{"compound": "MgLaCo2P2", "space_group": "P-3m1", "method": "N12", "cell volume per atom [A^3/atom]": 15.0}
{"compound": "TiMoN2", "space_group": "Amm2", "method": "LDA", "remark": "doubtful: it includes the strain energy of another functional's geometry", "formation energy [eV atom⁻¹]": -1.72}
{"compound": "LiCaN", "space_group": "P42/mmc", "method": "r2SCAN", "formation energy [eV atom⁻¹]": -0.79, "measured": "LiCaN (Pnma): formation enthalpy = -217 kJ/mol (powder, high-temperature oxide melt drop solution calorimetry)"}
{"compound": "Rb3VO4", "space_group": "P-43m", "method": "r2SCAN", "cell volume per atom [A^3/atom]": 22.6}
{"compound": "CsAu", "space_group": "Cmcm", "method": "r2SCAN", "cell volume per atom [A^3/atom]": 40.2, "measured": "CsAu (Pm-3m): volume = 38.71 Å³/atom (diffraction)"}
{"compound": "InGa3AlN5", "space_group": "R3m", "method": "r2SCAN", "remark": "without LO-TO splitting", "maximum zone-center phonon frequency (no LO-TO splitting) [cm^-1]": 786}
{"compound": "Y2Ir3Ga", "space_group": "R-3m", "method": "HSE06", "average DOS within approximately ±0.2 eV of the Fermi level [states/eV per atom]": 0.393}
{"compound": "FeMn4", "space_group": "I4/m", "system": "under 8 GPa", "method": "PBEsol+DMFT", "highest long-lived on-site d-electron moment in the paramagnetic (PM) phase [Bohr magnetons]": 0.571, "instantaneous d-shell moment (maximum over sites) [Bohr magnetons]": 2.092, "m*/m_band": 1.734}
{"compound": "Sn3CdO4", "space_group": "Amm2", "method": "LAK", "average DOS within approximately ±0.2 eV of the Fermi level [states/eV per atom]": 0.033}
{"compound": "ZrRhPdAg", "space_group": "Pmmm", "method": "HSE12", "average DOS within approximately ±0.2 eV of the Fermi level [states/eV per atom]": 0.135}
{"compound": "antiperovskite Sr3SnO", "space_group": "Pm-3m", "method": "MS0", "cell volume per atom [A^3/atom]": 27.6}
{"compound": "ScTiW4", "space_group": "F-43m", "method": "PBEsol", "cell volume per atom [A^3/atom]": 17.4}